Simulation summary

We ran rev-vdW-DF2 on CPbSnTi (P3m1) and found that its V/N is 21.4 Å^3/atom. We ran DFT-PBEsol on a sheet of VNI (on the lattice of TaNI) and found that its vacuum work function is 6.05 eV. We ran DFT-PBE on a sheet of NiCl2 (on the lattice of ZnCl2) and found that its maximum spin magnetic moment on a single atom is 1.477 μ_B. When LuO$_4$Ta (P$\bar{4}$m2) (at 4.5 GPa) is calculated with DFT-PBE (remark: doubtful), the hole effective mass (harmonic mean over directions) is 1.421 m₀. When BiGeS$_4$Sb (I$\bar{4}$m2) is calculated with SevenNet-0 (machine-learned potential), the V/N is 24.6 Å^3/atom. We ran DFT-PBEsol on BiLiMg$_{14}$O$_{16}$ (P4/mmm) (+1% (001) biaxial strain) and found that its relative change in the (001) interplanar spacing is -0.635 %. When Al4PAs3 (Amm2) (-2.4% biaxial strain in the (001) plane) is calculated with DFT-PBEsol, the largest Al–ligand distance in the first coordination shell is 2.446 Å and the relative change in the (001) interplanar spacing is 2.375 %. We ran DFT-PBEsol on Ge2SiN4 (Pm) and found that its effective mass of electrons is 0.33 m₀. When PbGe7 (P3m1) (+3.6% uniaxial strain along [1-100], other dimensions held) is calculated with GFN1-xTB (tight binding), the density of states within about 0.2 eV of the Fermi energy is 0.113 states/eV per atom, the elastic strain energy is 8.679 meV per atom and the uniaxial tensile stress (negative in compression) is 2.912 GPa. When Ga$_2$SeTe (R3m) (-1.5% (0001) biaxial strain) is calculated with DFT (LDA), the elastic strain energy is 3.823 meV per atom and the mean in-plane stress σ$_∥$ (positive = tensile) is -1.591 GPa. When AlN$_3$Sc$_2$ (C2/m) ([100] axis strained uniaxially by -4.5%) is calculated with PET-MAD-S 1.6+D3(BJ) (machine-learned potential), the elastic strain energy is 31.54 meV per atom and the uniaxial tensile stress (negative in compression) is -22.16 GPa. We ran r²SCAN+rVV10 on In2SeS (P-6m2) and found that its effective mass of electrons is 0.15 m₀. When Co$_{12}$Mo$_2$NbTa (P$\bar{6}$m2) (+1% (0001) biaxial strain) is calculated with DFT (LDA), the density of states within about 0.4 eV of the Fermi energy is 1.026 states/eV per atom and the maximum spin magnetic moment on a single atom is 0.002 μ_B. When chalcopyrite CuInSe$_2$ (I$\bar{4}$2d) (-1% (001) biaxial strain) is calculated with DFT-PBEsol, the relative change in the (001) interplanar spacing is 1.322 %. We ran PET-MAD-S 1.6 (machine-learned potential) on AsAuCu$_2$Se$_4$ (P$\bar{4}$2m) and found that its elastic stiffness c44 is 16.96 GPa. When hexagonal AlO$_3$Y (P6$_3$/mmc) is calculated with optB88-vdW, the V/N is 12.0 Å^3/atom. As measured, it has a volume of 12.34 Å³/atom (diffraction). We ran WC on Fe$_3$Mn (Cmmm) and found that its total magnetic moment per atom is 1.85 μ_B/atom. We ran MACE-MPA-0 (machine-learned potential) on KRbAs<sub>2</sub>F<sub>12</sub> (P-1) (+1.6% biaxial (001) strain at constant perpendicular cell length) and found that its elastic strain energy is 0.730 meV per atom and its mean in-plane stress σ$_∥$ (positive = tensile) is 0.437 GPa. When N$_2$VW (Pmm2) is calculated with SevenNet-l3i5 (machine-learned potential), the lowest Γ-point phonon frequency excluding acoustic modes (imaginary reported as negative) is 128.9 cm⁻¹. When O$_4$SeV$_2$ (C2/m) (at 6 GPa) is calculated with PET-OMat-S (machine-learned potential), the V/N is 17.8 Å^3/atom. We ran DFT-PBEsol on CaO$_4$Zn$_3$ (I$\bar{4}$2m) and found that its effective mass of electrons is 0.26 m₀. We ran WC on S$_3$W (Pm$\bar{3}$m) and found that its elastic stiffness c44 is 22.23 GPa. We ran DFT-r2SCAN on ZnI2O6 (P21) (+1.5% biaxial strain in the (001) plane) and found that its lattice constant a is 5.579 Å, its b-axis lattice constant is 5.196 Å, its unit-cell edge length c is 9.321 Å, its crystal density is 5.104 g cm⁻³, its average nearest-neighbor distance is 1.845 Å and its shortest O nearest-neighbour distance is 1.819 Å. Experimentally, ZnI2O6 (P21) has a = 10.946, b = 5.131, c = 10.883 Å (powder X-ray diffraction, on the paper's own axes). Experimentally, unstrained ZnI2O6 (phase not stated) has a density of 5.063 g/cm³ (278 K). We ran MACE-MPA-0 (machine-learned potential) on AlGa$_2$P$_3$ (I$\bar{4}$m2) and found that its V/N is 20.8 Å^3/atom.